First-principles data

LaPd3P2 in C2/m
functional: DFT (r2SCAN)
mass density: 8.31 g/cc
decomposition energy (negative if stable): 20 meV per atom
atomization energy per atom: 4.83 eV per atom
DOS(E_F): 0.42 per eV per atom

Ti2Sn3O10 in Cmm2
functional: r²SCAN+rVV10
magnetic moment per atom: 0.0 μB/atom

Sc4Sb3Se in Cmmm
functional: DFT (r2SCAN)
bulk elastic modulus: 73 GPa

LaCoSn2 in P4/nmm
functional: r²SCAN+rVV10
mean atomic volume: 24 A^3/atom

Ti2ReRu in P4/mmm
functional: DFT (r2SCAN)
ΔH_f: -0.6 eV per atom

chalcopyrite silver aluminium diselenide
functional: HSE06+D3
mean atomic volume: 24 A^3/atom
experimental value: volume = 23.83 Å³/atom (diffraction)

Mo6GaGe (201) in Pm-3
functional: DFT (r2SCAN)
E_surf: 2.8 J m-2

Sn5SbTe4 in I4/m
functional: r²SCAN+rVV10
magnetic moment per atom: 0.0 μB/atom

Y5AuSe4 in I4/m
functional: DFT (r2SCAN)
mean atomic volume: 25 A^3/atom

TaNbSe in P4/nmm
functional: rev-vdW-DF2
ΔH_f: -0.5 eV per atom

Li2SnSe3 in Cc
functional: r²SCAN+rVV10
ΔH_f: -0.9 eV per atom

Au3Pb2 (131) in Fdd2
functional: r²SCAN+rVV10
E_surf: 0.8 J m-2

Pt2MnSi in Cmcm, (112) surface
functional: DFT (r2SCAN)
E_surf: 1.5 J m-2

In3PTe3 (110) in Pmn2_1
functional: DFT (r2SCAN)
E_surf: 0.4 J m-2

MgInGaS4 in I-4
functional: r²SCAN+U, scaled to measurement
photoluminescence (PL) emission energy of divalent manganese from r2SCAN with a Hubbard U correction: 2.12 eV

Y7Cu16IrO32 in C2
functional: r²SCAN+U
computed energy gap: 0.1 eV

Fe11O12 in P-1, (20-1) surface
functional: r²SCAN+U+rVV10
E_surf: 1.1 J m-2

KBaVO4 (210) in Pnma
functional: DFT (r2SCAN)
E_surf: 0.5 J m-2

Ti3GaC in Cmcm, Cu in dilute solid solution
functional: DFT (r2SCAN)
enthalpy of dissolution per Cu atom: -0.10 eV
solution enthalpy ΔH_sol of Cu at the solid solubility limit: 0.22 eV
relaxation volume of the Cu solute: -2.2 Å³
ΔH_sol(saturation) − ΔH_sol(elemental reference): 0.32 eV

CsAg2BiS3 in P21/c
functional: r²SCAN+rVV10
elongation ratio of the Wulff shape: 1.24
Wulff shape flatness: 1.32
proportion of the equilibrium particle surface occupied by the dominant facet type: 35 %
area-averaged γ of the equilibrium crystal shape (ECS): 0.36 J m-2
E_f of a 5 nm nanoparticle: -0.513 eV per atom
Wulff shape sphericity Ψ: 0.89

TmCu2Ge2 in I4/mmm
functional: DFT (r2SCAN)
ΔH_f: -0.5 eV per atom

zinc-blende GaSb in F-43m, (110) surface
functional: DFT (r2SCAN)
remark: on (110), C next to Ga, O to Ga and Sb
E_a(CO2(g) dissociative adsorption, r2SCAN): 1.75 eV
adsorption energy ΔE_ads of CO2 dissociated into neighboring fragments, calculated with r2SCAN: 0.97 eV

Dy3Co6Sn5 in Immm
functional: r²SCAN+rVV10
remark: 4f moments left out
highest magnetic moment on any atom: 1.88 μB
saturation magnetisation μ_0M_s: 0.00 T
absolute DOS spin polarization at E_F: 0.00 %
energetic preference for ferromagnetism over the lowest-lying alternative ordering: -44 meV per magnetic atom

Ga4TiO8 in C2/m
functional: DFT (r2SCAN)
modulus of rigidity: 79 GPa
Young's modulus: 206 GPa